Calculated properties

In the lab, unstrained MgGeO3 (Pbca) shows an optical gap of 5.68 eV (polycrystal, 295 K, diffuse reflectance). At the HSE06@PBE level, perovskite MgGeO₃ (+1% biaxial strain in the (001) plane, other dimensions held) shows a calculated band gap of 4.44 eV. At the DFT (PBEsol) level, TiHfGe2Si2 [C2] shows a mean atomic volume of 15.7 A^3/atom.